First-principles data

orthorhombic LiBiMgO4 (Imma) by r2SCAN meta-GGA → average volume per atom 12.2 Å^3/atom
orthorhombic stannous chlorofluoride (Pnma) by optB86b-vdW → average volume per atom 22.1 Å^3/atom; vs experimental value: volume = 22.59 Å³/atom (diffraction)
trigonal Y3As2Te (P-3m1) by r²SCAN+rVV10 → average volume per atom 25.9 Å^3/atom
hexagonal WMoTe4 (P-6m2) by HSE06+D3 → average volume per atom 23.0 Å^3/atom
Cd4Al6O12Se (I-43m) by r2SCAN meta-GGA → average volume per atom 15.3 Å^3/atom
AgB2 (P6/mmm) by r2SCAN meta-GGA → average volume per atom 10.7 Å^3/atom
HoAgHgZn (F-43m) by r2SCAN meta-GGA → average volume per atom 20.0 Å^3/atom
hexagonal ScAl3C3 (P63/mmc) by r²SCAN+rVV10 → average volume per atom 11.5 Å^3/atom; vs experimental value: volume = 11.68 Å³/atom (diffraction)
triclinic Na2Ca2Br3Cl3 (P1) by r2SCAN meta-GGA → average volume per atom 29.0 Å^3/atom
orthorhombic K2TeSe2 (Imm2) by r2SCAN meta-GGA → average volume per atom 31.8 Å^3/atom
monazite-type terbium(III) phosphate by r2SCAN meta-GGA → average volume per atom 11.4 Å^3/atom; vs experimental value: TbPO4 (I41/amd): volume = 12.19 Å³/atom (diffraction)
(SCl2)2(I2) (C2/m) by rev-vdW-DF2 → average volume per atom 31.2 Å^3/atom
orthorhombic LaTiO3F (Cmc21) by r2SCAN meta-GGA → average volume per atom 12.8 Å^3/atom
tetragonal lanthanum orthoniobate (I41/amd) by DFT (PBEsol) → average volume per atom 16.2 Å^3/atom; vs experimental value: LaNbO4 (C2/c): volume = 13.85 Å³/atom (diffraction)
monoclinic RhIr (C2/m) by r2SCAN meta-GGA → average volume per atom 13.9 Å^3/atom
cubic LuRhH6 (F-43m) by r2SCAN meta-GGA → average volume per atom 9.3 Å^3/atom